First-principles data

* MoPd7 (I4/mmm): DFT-PBEsol mean atomic volume 14.6 Å³/atom
* TaC (P-62m, no. 189): DFT-PBEsol formation energy -0.15 eV per atom [experiment: TaC (Fm-3m): formation enthalpy = -144.1 kJ/mol, or -0.7467 eV/atom (compiled thermochemical value)]
* Sb4TeSe3Cl4 (P3m1, no. 156): TM harmonic mean of the directional hole effective masses 1.035 m_0
* NbSnPtS6 (P3m1), at 4 GPa: rev-vdW-DF2 mean atomic volume 18.7 Å³/atom
* ordered TiIn0.8Al0.2 (P4/mmm, no. 123): MACE-MPA-0 (machine-learned potential) mean atomic volume 18.5 Å³/atom
* Rb2CaSn2Se4 (C2/m): PET-OMat-S (machine-learned potential) incompressibility 20 GPa
* Mn3Sn2 (Pnma, no. 62), +5.4% shear strain between [100] and [010]: N12 calculated VBM–CBM gap 0.00 eV
* B1 ScN: MACE-MPA-0 (machine-learned potential) mean atomic volume 11.5 Å³/atom [experiment: volume = 11.46 Å³/atom (diffraction)]
* Ag5Au3 (P2/m, no. 10): MACE-MPA-0 (machine-learned potential) incompressibility 96 GPa
* CsNa2Sb (R-3m, no. 166): DFT (LDA) harmonic mean of the directional hole effective masses 0.175 m_0
* AlB2-type YB2: DFT-PBEsol incompressibility 173 GPa
* HgInAsSe (R3m): DFT-r2SCAN lowest Γ-point phonon frequency excluding acoustic modes (imaginary reported as negative) 26.02 cm^-1, reflectivity R(λ = 589 nm) 37.45 %, refractive index at 589 nm 3.740, k (589 nm) 1.204, refractive index at 193 nm 1.862, k (193 nm) 1.871
* RuCo4Ni3 (Pmm2, no. 25): DFT-PBEsol (remark: without LO-TO splitting) highest Γ-point phonon frequency 281 cm^-1
* Cu5Al3 (P3m1, no. 156): DFT-HSE06 formation energy -0.03 eV per atom
* Mn2Ni2PdCu (P4/mmm): DFT-PBEsol mean atomic volume 12.2 Å³/atom
* Co4Si (I4/m), spins ferromagnetic: DFT-HSE06 (remark: doubtful: it includes the strain energy of another functional's geometry) formation energy -0.29 eV per atom
* cinnabar-type HgTe, -3.6% uniaxial strain along [0001], other dimensions held: DFT-r2SCAN median energy of optical transitions 2.869 eV, strain energy 5.327 meV atom⁻¹, uniaxial stress (tension positive) -1.493 GPa
* CoPt4Fe3 (I4/mmm): PBEsol+DMFT (remark: not the ground state) max. long-lived d moment (PM state) 2.655 μB, largest instantaneous d-electron local moment 2.861 μB
* Ti2IrPtNi2Ga2 (P-4m2, no. 115), on the lattice of Ti2IrPtNi2Al2: DFT-HSE06 calculated VBM–CBM gap 0.00 eV
* Ni2PtAl3 (P3m1, no. 156): mBEEF mean atomic volume 13.2 Å³/atom
* Ta2Se (P4/nmm, no. 129), -3% biaxial strain in the (001) plane: rVV10 density of electronic states g(E) within roughly 0.2 eV on either side of the Fermi level 0.761 states/eV per atom, strain energy 32.32 meV atom⁻¹, mean in-plane stress (negative in compression) -8.662 GPa
* ordered Hf0.25Zr0.75CoPdIn (P-43m, no. 215), on the lattice of HfZr3Co4Ni4In4: DFT-r2SCAN magnetic moment per atom 0.44 Bohr magnetons per atom
* CaLa2TiO6 (R-3, no. 148), on the lattice of CaLa2ZrO6: DFT-PBEsol median energy of optical transitions 6.996 eV
* MoSn4C5 (P3m1, no. 156): DFT-r2SCAN density of electronic states g(E) within roughly 0.2 eV on either side of the Fermi level 0.254 states/eV per atom
* LiZrPd2 (P6_3/mmc, no. 194): PBEsol+DMFT max. long-lived d moment (PM state) 0.000 μB, largest instantaneous d-electron local moment 0.710 μB, quasiparticle mass enhancement 1.004
* Cd2Hg3ZnS6 (Cm): MACE-MPA-0+D3(BJ) (machine-learned potential) incompressibility 58 GPa
* Cs3FeO4 (I4/mmm, no. 139): PBEsol+SOC magnetic moment per atom 0.62 Bohr magnetons per atom
* Sr2Nb2O7 (Cmc2_1, no. 36): DFT-r2SCAN maximum first-shell bond length around oxygen 2.276 Å
* CO2 (Cmce, no. 64), at 1 GPa: DFT-r2SCAN harmonic mean of the directional hole effective masses 2.473 m_0
* Mg2Pd2Ga3 (C2/m, no. 12): DFT-PBEsol density of electronic states g(E) within roughly 0.2 eV on either side of the Fermi level 0.285 states/eV per atom
* Hf2PtSi2 (C2/m, no. 12), on the lattice of Hf2NiSi2: DFT-r2SCAN incompressibility 226 GPa
* CdSe (R-3m): rev-vdW-DF2 calculated minimum direct energy gap 0.559 eV [experiment: CdSe (hexagonal, P63mc): band gap = 1.7 eV]